{"compound": "triclinic tantalum vanadium tin selenide (TaVSn2Se8)", "space_group": "P-1", "method": "rVV10", "atomic volume [Å³/atom]": 25.0}
{"compound": "AgAuSb2Te2", "space_group": "Cm", "method": "PET-OMat-S (machine-learned potential)", "atomic volume [Å³/atom]": 29.1}
{"compound": "BaSrIn2I6", "space_group": "R3", "method": "DFT-PBEsol", "atomic volume [Å³/atom]": 47.0}
{"compound": "rhombohedral calcium nickel silicide (Ca3Ni7Si2)", "space_group": "R-3m", "method": "MACE-MPA-0 (machine-learned potential)", "atomic volume [Å³/atom]": 15.0}
{"compound": "tetragonal intermetallic CaMg4Pd2", "space_group": "P4_2/mnm", "method": "MACE-MPA-0 (machine-learned potential)", "atomic volume [Å³/atom]": 21.5}
{"compound": "tetragonal BeAg2SiTe4", "space_group": "I-4", "method": "SevenNet-l3i5 (machine-learned potential)", "atomic volume [Å³/atom]": 29.0}
{"compound": "elpasolite K2NaCuF6", "method": "vdW-DF2", "remark": "not the ground state", "atomic volume [Å³/atom]": 14.7}
{"compound": "orthorhombic niobium vanadium carbide (Nb3V3C4)", "space_group": "Amm2", "method": "DFT-PBEsol", "atomic volume [Å³/atom]": 10.6}
{"compound": "Fe2MnGeN", "space_group": "I4/mcm", "method": "DFT-PBEsol", "atomic volume [Å³/atom]": 10.1}
{"compound": "scheelite-type ScVO4", "experiment": "ScVO4 (I41/amd): volume = 11.72 Å³/atom (diffraction)", "method": "DFT-PBEsol", "atomic volume [Å³/atom]": 10.3}
{"compound": "Ti2NbWCu2", "space_group": "P4mm", "method": "DFT-PBEsol", "atomic volume [Å³/atom]": 14.7}
{"compound": "tetragonal intermetallic MnRu2Al5", "space_group": "I4/mmm", "method": "DFT-PBEsol", "atomic volume [Å³/atom]": 13.4}
{"compound": "hexagonal barium cerium nitride (BaCeN2)", "space_group": "P6_3/mmc", "method": "DFT-HSE06", "atomic volume [Å³/atom]": 18.1}
{"compound": "orthorhombic intermetallic Au3InBi2", "space_group": "Cmcm", "method": "DFT-r2SCAN", "atomic volume [Å³/atom]": 24.7}
{"compound": "orthorhombic TiGe2O6", "space_group": "C222", "method": "rigid-ion Morse (force field)", "atomic volume [Å³/atom]": 17.8}
{"compound": "tetragonal barium germanide (BaGe3)", "space_group": "I4/mmm", "method": "DFT-r2SCAN", "atomic volume [Å³/atom]": 24.5}